Calculated properties

According to DFT-PBE, B2 NiAl in Pm-3m (-0.8% biaxial strain in the (111) plane) has a V/N of 12.0 Å³ per atom. As measured, unstrained NiAl (Pm-3m) has a volume of 11.96 Å³/atom (diffraction). According to SevenNet-l3i5+D3(BJ) (machine-learned potential), Ga<sub>3</sub>InSe<sub>3</sub>S in P3m1 ((0001)-plane biaxial strain: -0.8%) has a V/N of 24.8 Å³ per atom. At the DFT-PBEsol level, kesterite CZTS ((001)-plane biaxial strain: +1.6%) shows a V/N of 19.7 Å³ per atom. In the lab, unstrained Cu2ZnSnS4 (I-4) shows a volume of 20.02 Å³/atom (293 K, diffraction). According to PET-OMat-S (machine-learned potential), CoPdB<sub>2</sub> in Pmn2<sub>1</sub> has a V/N of 9.2 Å³ per atom. According to DFT-PBEsol, ZrHfC<sub>2</sub> in P4/nmm has a V/N of 12.5 Å³ per atom. At the SevenNet-0 (machine-learned potential) level, cubic lead zirconate in Pm-3m shows a V/N of 14.9 Å³ per atom. Experimentally, PbZrO3 (Pbam) has a volume of 14.27 Å³/atom (100 K, diffraction). According to DFT-r2SCAN, barium ditelluride (BaTe<sub>2</sub>) in I4/mcm ((001)-plane biaxial strain: +1%) has a V/N of 40.0 Å³ per atom. At the DFT-r2SCAN level, rutile-type iron(II) fluoride ((001)-plane biaxial strain: +2%) shows a V/N of 12.2 Å³ per atom. Experimentally, unstrained FeF2 (P42/mnm) has a volume of 12.17 Å³/atom (diffraction).